DFT results

At the DFT-HSE06 level, the Pd-Ag compound PdAg2 (space group P-3m1, trigonal) shows a formation energy from the elements of -0.08 eV/atom. According to DFT-HSE06, cadmium tin sulfide (Cd4SnS5) (space group I4/mmm, tetragonal) has a formation energy from the elements of -0.58 eV/atom. According to DFT (LDA), the Ba-Pt-Ga compound BaPt3Ga4 (space group P4/mmm, tetragonal) has a formation energy from the elements of -0.70 eV/atom. According to BEEF-vdW, ordered IrIn0.2Al0.8 (space group P4/mmm, tetragonal) has a formation energy from the elements of -0.78 eV/atom. At the OFR2 level, ordered Al0.5In0.5Ni (space group P6_3/mmc, hexagonal) shows a formation energy from the elements of -0.37 eV/atom. According to r2SCAN+D3(BJ)-ATM, the Mg-Ti-Ir compound MgTi2Ir3 (space group P4/mmm, tetragonal) has a formation energy from the elements of -0.86 eV/atom. According to RPA@r2SCAN, ordered Zr0.5Ti0.5N (space group P-6m2, hexagonal) has a formation energy from the elements of -1.67 eV/atom. At the DFT-PBEsol level, Cu2Te2S (space group C2/m) shows a formation energy from the elements of -0.03 eV/atom. According to SevenNet-l3i5 (machine-learned potential), the La-Ni-Ga compound LaNiGa3 (space group I-4m2, tetragonal) has a formation energy from the elements of -0.56 eV/atom. At the DFT-HSE06 level, LaRh2PtB (space group P4/mmm) shows a formation energy from the elements of -0.95 eV/atom. According to DFT-PBEsol, the Lu-Al compound LuAl (space group Pm-3m, cubic) has a formation energy from the elements of -0.39 eV/atom. At the MS1 level, Zn2ZrO4 (space group Pbam) (remark: doubtful: it includes the strain energy of another functional's geometry) shows a formation energy from the elements of -2.27 eV/atom. According to TM, As1 Au1 C1 O1 (space group P2_1/m, monoclinic) (remark: doubtful: it includes the strain energy of another functional's geometry) has a formation energy from the elements of 0.04 eV/atom. According to DFT-HSE06, molybdenum aluminum nitride (MoAlN2) (space group I4_1/amd, tetragonal) has a formation energy from the elements of -0.56 eV/atom. According to DFT (LDA), stannite copper zinc tin sulfide (remark: doubtful: it includes the strain energy of another functional's geometry) has a formation energy from the elements of -0.55 eV/atom. When Cu2ZnSnS4 (I-4) is measured, the formation enthalpy is -467.6 kJ/mol. According to DFT-HSE06, Na4BaBi2 (space group R-3m) has a formation energy from the elements of -0.64 eV/atom. According to MACE-MPA-0 (machine-learned potential), ordered Pb2Ge1.5Si1.5 (space group Imm2, orthorhombic) has a formation energy from the elements of 0.28 eV/atom. At the MACE-MPA-0 (machine-learned potential) level, CuAlSn2O6 (space group R3) shows a formation energy from the elements of -1.78 eV/atom. At the DFT-r2SCAN level, S2 Sc2 Te1 (space group Immm, orthorhombic) shows a formation energy from the elements of -1.94 eV/atom. According to optB88-vdW, Ge1 Si1 Ti1 (space group C2/c, monoclinic) has a formation energy from the elements of -0.39 eV/atom. At the vdW-DF-cx level, silver zinc scandium selenide (AgZnScSe3) (space group Cm, monoclinic) (remark: doubtful: it includes the strain energy of another functional's geometry) shows a formation energy from the elements of -0.79 eV/atom. At the SevenNet-0 (machine-learned potential) level, Ge1 O1 Ti2 (space group R-3m, rhombohedral) shows a formation energy from the elements of -1.41 eV/atom. According to WC, the Ca-Hf-Pt compound CaHfPt2 (space group P4/mmm, tetragonal) has a formation energy from the elements of -0.99 eV/atom. At the DFT-r2SCAN level, sodium tantalum bismuth oxide (Na2TaBiO6) (space group Fm-3m, cubic) shows a formation energy from the elements of -2.02 eV/atom.